Simulation summary

Crystal & Symmetry & Theory & Result & expt. \\
\hline
Cs2CoCrS4 (cesium cobalt chromium sulfide) & Fddd & r2SCAN+rVV10 & effective mass of holes in the a direction 1.1 m0; c-axis hole mass m_h,c 12 m0; m*_h,b 30 m0 & - \\
FeBa2As2O6 & C2/m & r2SCAN+U & m*_h,b 5.5 m0 & - \\
CaVF6 (calcium vanadium fluoride) & P-1 & r2SCAN+U & hole mass 31° off the c-axis 11 m0; m_h* (40° from a*) 32 m0; effective mass of holes at 36° to the b-axis 46 m0 & - \\
TlLaBr (thallium lanthanum bromide) & P-3m1 & r2SCAN+rVV10 & effective mass of holes in the a–b plane 0.62 m0; c-axis hole mass m_h,c 1.3 m0 & - \\
3R-WSe2 & R3m & r2SCAN+rVV10 & effective mass of holes in the a–b plane 0.80 m0; c-axis hole mass m_h,c 0.94 m0 & WSe2 (1H monolayer, P63/mmc): hole mass = 0.4 m_e (monolayer, doped, scanning SET compressibility), hole mass = 0.42 m_e (monolayer, doped, scanning SET compressibility) \\
C8H16CuIN4S2 & C2/c & r2SCAN+rVV10 & m*_h,b 3.3 m0; hole eff. mass (12° from [101]) 32 m0 & - \\
layered LiFeSO5H & - & r2SCAN+U & m*_h,b 20 m0 & - \\
NaLi2RhCl6 & R3 & r2SCAN & effective mass of holes in the a–b plane 3.9 m0; c-axis hole mass m_h,c 3.1 m0 & - \\